crystal	space group	theory	remark	ω_max(Γ) [1/cm]	experiment
alpha-AgGaO2	R-3m	PBEsol	without LO-TO splitting	653	highest zone-centre phonon = 674 cm⁻¹ (3-layer polytype, powder, Raman)